[r2SCAN+rVV10] monoclinic NaCa3AlAs2Se2 (space group No. 15), neutral Se-site vacancy: vacancy-induced change in total magnetic moment = 0.00 Bohr magnetons
[r2SCAN] tetragonal ThNi2Si2 (space group No. 139): volume = 15.8 Å3/atom [experiment: volume 15.87 Å³/atom (diffraction)]